SCAN predicts that NaMgSCl in Pnma has a volume per atom of 22.0 Å^3/atom.

r2SCAN predicts that spinel ZnAl2S4 has a volume per atom of 18.0 Å^3/atom. Experiment gives it a volume of 17.88 Å³/atom (diffraction).

r2SCAN gives ZrTiZn4 in F-43m a volume per atom of 15.7 Å^3/atom.

r²SCAN+rVV10 gives Sr5Bi2Sb2 in Cmce a volume per atom of 36.1 Å^3/atom.

r2SCAN gives Zr2TeO6 in P21/c a volume per atom of 12.7 Å^3/atom.

r2SCAN gives W7As2 in I4/mmm a volume per atom of 16.9 Å^3/atom.

r2SCAN predicts that Zr5Ga2C3 in R-3m has a volume per atom of 16.2 Å^3/atom.

r2SCAN gives RbAu in Pm-3m a volume per atom of 34.4 Å^3/atom. Experimentally, it has a volume of 34.64 Å³/atom (diffraction).

r²SCAN+rVV10 gives Tl(OH)2F in C2 a volume per atom of 10.5 Å^3/atom.

r2SCAN gives La2Te3O12 in P-3m1 a volume per atom of 16.9 Å^3/atom.

r2SCAN predicts that HfCu4Al8 in I4/mmm has a volume per atom of 14.4 Å^3/atom.

r2SCAN predicts that Rb2MgZn2Sn2S8 in C2 has a volume per atom of 24.8 Å^3/atom.